triclinic WO3 by DFT-HSE06 => calculated smallest direct gap 2.99 eV, calculated E_g^SOC 2.96 eV [measured: band gap 2.6 eV (δ (triclinic), before transition to ε phase near -40 C)]
Al2O3 in Cm by DFT-HSE06 => cell volume per atom 9.9 Å³ per atom [measured: Al2O3 (R-3c): volume 8.53 Å³/atom (diffraction)]
rhombohedral ordered PbSe0.5S0.5 in R-3m, temperature: 600, bands: hse06, carriers: holes, doping: 19 by perturbation theory (r2SCAN) => electronic relative permittivity ε_el provided to AMSET 15.9
orthorhombic HgGeS in Cmc21 by G₀W₀@r2SCAN (with r2SCAN's spin-orbit coupling added) => calculated spin-orbit-corrected G0W0 minimum direct gap 0.80 eV, calculated energy difference between the lowest direct and fundamental quasiparticle gaps (G₀W₀ including spin–orbit coupling) 0.00 eV